First-principles data

Within PBE+D3(BJ), MoReSe4 in Cm is found to have a near-Fermi-level density of states (DOS, window half-width ≈ 0.2 eV) of 0.414 states/eV per atom.
intermetallic ThPd in Pnma was studied in r2SCAN, where its near-Fermi-level density of states (DOS, window half-width ≈ 0.2 eV) equals 0.823 states/eV per atom.
Within LDA, a sheet of Ge4S2SeTe in Pm (2 monolayers) is found to have an average electron effective mass of 0.19 m₀.
Within PBE, the mercury tin sulfide Hg3SnS4 in Cmmm is found to have an average volume per atom of 22.5 Å^3/atom.
the lanthanum iridium arsenide LaIr2As2 in P4/nmm was studied in PBE, where its average volume per atom equals 19.0 Å^3/atom.
Within BLYP, tetragonal Fe2B in I4/mcm (remark: doubtful: it includes the strain energy of another functional's geometry) is found to have a formation energy from the elements of -0.15 eV per atom. When it is measured, the formation enthalpy is -71.2 kJ/mol (tetragonal).
Within LDA, neutral C at an interstitial site in silver chromium telluride AgCrTe2 in R3m (calculated in a cell of 28 atoms) is found to have a total magnetic moment per cell of 19 μ_B and a largest single-site spin moment (m_max) of 3.526 μ_B.
Within PBEsol, a (110)-oriented surface of intermetallic MoRu in Pm-3m (d_slab = 11.0 Å) is found to have an electron work function of 4.87 eV.
A (100)-oriented surface of strontium palladium arsenide SrPd2As2 in I4/mmm (d_slab = 4.4 Å) was studied in r2SCAN (remark: doubtful: it includes the strain energy of another functional's geometry), where its surface energy equals 0.76 J/m2.
Within PBE, a (11-20)-oriented surface of HgCd3SeTe3 in R3m (d_slab = 11.3 Å) is found to have an electron affinity of 3.88 eV.
Within PBE, the copper indium aluminum oxide Cu2InAlO4 in C2/m is found to have a lattice parameter along the a axis of 11.65 Å, a lattice parameter b of 3.097 Å, a lattice constant c of 5.490 Å and a conventional-cell β of 98.23 °.
Within SevenNet-0 (machine-learned potential), WGeSi in Amm2 is found to have a bulk elastic modulus of 173 GPa.
Within PBE, the (110) surface of Co2FeAl in Fm-3m (6.0 Å film) is found to have an electron work function of 4.50 eV.
Within PBE+D3(BJ), W2Mo2SSe7 in Cm is found to have a lattice parameter along the a axis of 26.02 Å, a lattice parameter b of 3.262 Å and a lattice constant c of 5.647 Å.
Within LDA, a (11-20)-oriented surface of tin silicide SnSi3 in P3m1 (H-terminated 8.0 Å slab) is found to have an ionization energy of 4.88 eV.
Within revTPSS, a neutral Si antisite on the Ge site (site 3 of 5) in Ge5Si in Cm (biaxial ε∥ = +1.5% in (11-20) ({110} in cubic indices), 24 atoms/cell) is found to have a theoretical E_gap (HOMO-LUMO) of 0.017 eV.
As substituting for S in Mg3S2Se in C2/m (+2% biaxial strain in the (11-20) plane (cubic {110}), 1 in 8 substituted) was studied in LDA, where its substitutional energy equals 3.23 eV.
A neutral Cu-on-S antisite (next to 2 Cu and 4 Ga) in CuGaS2 in P4/mmm (32-atom cell) was studied in r2SCAN, where its near-Fermi-level density of states (DOS, window half-width ≈ 0.4 eV) equals 0.365 states/eV per atom.
Within rev-vdW-DF2, a sheet of Ge2BiSb3Te8 in Cm (layer number N = 1) is found to have a formation energy from the elements of -0.07 eV per atom.
Within PBE0@PBE, the magnesium zinc oxide MgZn2O3 in P3m1 (+0.75% biaxial strain in the (0001) plane ({111} of the parent cubic lattice)) is found to have a theoretical largest gap near EF of 3.693 eV and a theoretical E_gap (HOMO-LUMO) of 3.693 eV. When MgZn2O3 (alloy, P63mc) is measured, the band gap is 3.99 eV (film, optical transmission).
the palladium ruthenium silicide PdRuSi in P-62m was studied in LAK (remark: doubtful: it includes the strain energy of another functional's geometry), where its formation energy from the elements equals -0.36 eV per atom.
Within rVV10, a sheet of 1T-CrTe2 in P-3m1 (2 monolayers) is found to have an electron work function of 5.27 eV.
the hafnium zirconium platinum sulfide Hf2ZrPtS8 in P-1 was studied in PET-OMat-S+D3(BJ) (machine-learned potential), where its formation energy from the elements equals -1.32 eV per atom.
A neutral Al vacancy (site 2 of 8) in Al8P7As in R3m (48-atom cell) was studied in vdW-DF2 (remark: doubtful: the moment doesn't fit the electron count, so bands are partly filled on this k-mesh), where its total magnetic moment per cell equals 1.25 μ_B and its largest single-site spin moment (m_max) equals 0.587 μ_B.